First-principles data

Crystal  Symmetry  Case  measured  Theory  Result
GaSbSTe2  R3m  -  -  LDA  mean atomic volume 25.8 Å^3/atom
AgBi3  Cmmm  -  -  PBE  mean density of states in a window of roughly ±0.2 eV centred on EF 0.553 states/eV per atom; mean magnitude of the group velocity on the Fermi surface 7.711 10⁵ m/s
VTiC2  P-6m2  -  -  PBEsol  mean atomic volume 11.0 Å^3/atom
Zr3N2O3  Cmc21  +2.25% biaxial (001) strain at constant perpendicular cell length  -  MACE-MPA-0 (machine-learned potential)  strain energy 17.54 meV/atom; mean in-plane stress σ∥ (positive = tensile) 7.981 GPa
W3MoSe8  P-6m2  -2% isotropic strain within the (0001) plane  -  HSE06@PBE  calculated energy band gap 1.27 eV
α-cristobalite-like carbon dioxide  -  -3.6% isotropic strain within the (001) plane  unstrained CO2 (Pa-3): volume = 14.82 Å³/atom (150 K, diffraction)  PET-OMat-S (machine-learned potential)  mean atomic volume 7.4 Å^3/atom
AgMnHf2F11  C2/m  -  -  PBE+U  mean atomic volume 15.6 Å^3/atom
InSbSe3  R3m  -  -  PBEsol+D3  electron effective mass m* 0.24 m_0
In3Ga2AlN6  Cm  -  -  SevenNet-0 (machine-learned potential)  GH 66.38 GPa; E_Hill 173.6 GPa; Poisson's ratio (Voigt–Reuss–Hill average) 0.307; HV (empirical estimate) 10.02 GPa; longitudinal sound velocity vl (polycrystalline) 6.285 km/s; aggregate shear-wave velocity VS 3.314 km/s
MgZnSe2  P-4m2  +0.5% isotropic strain within the (100) plane  -  PET-MAD-S 1.6 (machine-learned potential)  strain energy 0.371 meV/atom; mean in-plane stress σ∥ (positive = tensile) 0.493 GPa
kochkarite (PbBi4Te7)  -  -  a = 4.423, c = 23.876 Å (trigonal, XRD), density = 7.94 g/cm³ (kochkarite, measured specific gravity, natural mineral)  PBE+D3(BJ)  a 4.409 Å; lattice parameter c 23.82 Å; D_calc 8.019 g/cm^3; average nearest-neighbor distance ⟨dNN⟩ 3.117 Å; shortest bond length from Bi to its first coordination sphere 3.066 Å; maximum first-shell bond length around bismuth 3.244 Å
CdHg2  P6/mmm  -  -  LDA  mean density of states in a window of roughly ±0.2 eV centred on EF 0.319 states/eV per atom
SnSiGe2  P3m1  -  -  PBE  N(EF) 0.071 states/eV per atom
PtPd2Ni3Si3  Pm  -  -  PBE  formation energy -0.56 eV atom⁻¹
Ca2YInTe5  P21  -  -  PBE  incompressibility 31 GPa
WTiO4  Pmmm  +3% biaxial strain in the (100) plane  -  SCAN  mean density of states in a window of roughly ±0.4 eV centred on EF 0.400 states/eV per atom